r2SCAN0 run on scheelite-type LiLuF₄ finished: elastic tensor component C33 = 190 GPa, elastic tensor component C44 = 45.5 GPa, elastic tensor component C66 = 24.5 GPa
HSE06+D3 run on Se5 Th2 [Pbcn] finished: a-axis lattice constant = 7.868 Å, lattice constant b = 10.521 Å, length of lattice vector c = 7.886 Å [experiment: a = 7.922, b = 10.716, c = 7.938 Å (diffraction, on the paper's own axes)]
PBE, Reuss's bound, as under hydrostatic pressure run on 1T-TiSe₂ finished: bulk modulus B0 = 4 GPa
r2SCAN meta-GGA run on delta′-LiAl₃ [Pm3̄m] finished: crystal cohesive energy = 3.18 eV per atom
vdW-DF3-opt2 run on LaPd2As2 [I4/mmm] finished: formation energy per atom = -0.9 eV per atom
revPBE run on CoCr₂O₄ spinel finished: average volume per atom = 11 A^3/atom [experiment: volume 10.34 Å³/atom (diffraction)]
HSEsol run on Al6 Be1 O10 [P2₁/c] finished: calculated band gap Eg = 7.5 eV
MACE-MPA-0 (a learned potential that was trained on PBE), at its own relaxed structure and not DFT's run on zinc-blende AlAs [F-43m] finished: average volume per atom = 23 A^3/atom [experiment: volume 22.67 Å³/atom (diffraction)]
B3LYP run on Er₃Al₅O₁₂ garnet finished: a-axis lattice constant = 12.019 Å [experiment: a = 11.98 Å (garnet)]
revTPSS run on RuGa2 [Fddd] finished: a-axis lattice constant = 4.713 Å, lattice constant b = 8.107 Å, length of lattice vector c = 8.688 Å [experiment: a = 8.19, c = 8.712 Å (orthorhombic TiSi2 type, ceramic, powder XRD, on the paper's own axes)]
DFT (PBEsol) run on LaCu2 [P6/mmm] finished: formation energy per atom = -0.2 eV per atom
PBE0 run on Cd2SiO4 [Fddd] finished: bulk modulus B0 = 124 GPa [experiment: bulk modulus 119.2 GPa (single crystal, 298 K, single-crystal X-ray diffraction in a diamond-anvil cell to 9.51 GPa)]